DFT results

Formula, Space group, Case, Functional, Remark, Top optical phonon [cm⁻¹], measured
CuFeV2O7, "C2, monoclinic", -, SevenNet-l3i5 (machine-learned potential), without LO-TO splitting, 821, -
Ge9Si, R3m, -, Tersoff (force field), without LO-TO splitting, 424, -
Rb2Cs2PBr, "R-3m, rhombohedral", -, GGA-PBE, without LO-TO splitting, 167, -
GaN, -, +2% uniaxial strain along [1-100], GFN1-xTB (tight binding), without LO-TO splitting, 458, "unstrained GaN (P63mc): highest zone-centre phonon = 692 cm⁻¹ (300 K, inelastic x-ray scattering)"
CaCuP, "P63/mmc, hexagonal", -3% uniaxial strain along [0001], PET-OMAD-S (machine-learned potential), without LO-TO splitting, 299, -
ordered Hf0.25Zr0.75O2, "C222, orthorhombic", -, MACE-MPA-0 (machine-learned potential), without LO-TO splitting, 688, -
TiN, -, -, r²SCAN, without LO-TO splitting, 520, -
Pb2TiZrO6, "I4mm, tetragonal", -, GGA-PBEsol, without LO-TO splitting, 801, -
Ba2PCl, "R-3m, rhombohedral", -, PET-OMat-S (machine-learned potential), without LO-TO splitting, 219, -
ScGa2AlN4, "Pm, monoclinic", -, GGA-PBE, without LO-TO splitting, 678, -
ordered AlP0.5As0.5, "P3m1, trigonal", "+1.5% biaxial strain in the (0001) plane, other dimensions held", GGA-PBEsol, without LO-TO splitting, 446, -
Na2Re2AsP, "P4mm, tetragonal", -, PET-OMat-S (machine-learned potential), without LO-TO splitting, 327, -
Li2SrTaNbS7, "Cmmm, orthorhombic", -, MACE-MPA-0 (machine-learned potential), doubtful: it relaxed to a cell whose proportions differ from the given one's by over 8%; without LO-TO splitting, 427, -
B32 LiAl, -, -2% biaxial strain in the (111) plane, MACE-MPA-0 (machine-learned potential), without LO-TO splitting, 379, -
ZnAl, "R-3m, rhombohedral", +2% biaxial strain in the (0001) plane, PBE+D3, without LO-TO splitting, 304, -
SrAl2ZrO6, "P4/mmm, tetragonal", -, MACE-MPA-0 (machine-learned potential), without LO-TO splitting, 820, -
PbTi2GeO6, P4mm, -, MACE-MPA-0 (machine-learned potential), without LO-TO splitting, 817, -
Au2CuIn, P3m1, -, SevenNet-l3i5 (machine-learned potential), without LO-TO splitting, 191, -
ScGaAl2O6, R3, -, MACE-MPA-0+D3(BJ) (machine-learned potential), without LO-TO splitting, 694, -
ScBi2GaO6, "R3, rhombohedral", -, PET-OMat-S (machine-learned potential), without LO-TO splitting, 637, -
CuPt-ordered GaAlAs2, R3m, +1.5% uniaxial strain along [1-100], GFN1-xTB (tight binding), without LO-TO splitting, 321, -
RbKAl2Br8, "Cmmm, orthorhombic", -, rVV10, without LO-TO splitting, 300, -
wurtzite CuCl, P63mc, -1.5% biaxial strain in the (0001) plane, LDA, without LO-TO splitting, 298, "unstrained CuCl (F-43m): highest zone-centre phonon = 173 cm⁻¹ (single crystal, 80 K, Raman)"
RbCd2AsSe, I-4m2, -, PET-OMAD-S+D3(BJ) (machine-learned potential), without LO-TO splitting, 216, -
CuAu-ordered In0.5Ga0.5Sb, "P-4m2, tetragonal", -, LDA, without LO-TO splitting, 205, -
In2GaP3, "Imm2, orthorhombic", +1.6% uniaxial strain along [010], GGA-PBEsol, without LO-TO splitting, 354, -
HfSi4C5, "R3m, rhombohedral", -, PET-MAD-S 1.6 (machine-learned potential), without LO-TO splitting, 897, -
Cd2Zn2Se3Te, Pmm2, +3.6% shear strain between [001] and [010], GGA-PBE, without LO-TO splitting, 196, -
antiperovskite Ca3SnO, Pm-3m, +1.5% biaxial strain in the (001) plane, GGA-PBE, without LO-TO splitting, 292, -
Ge5Si7, "P3m1, trigonal", -, PET-OMat-S (machine-learned potential), without LO-TO splitting, 477, -
CdZnS2, P3m1, -3% biaxial strain in the (11-20) plane, PET-OMAD-S (machine-learned potential), without LO-TO splitting, 338, -
pyrite-type OsS2, Pa-3, -, r²SCAN, without LO-TO splitting, 460, -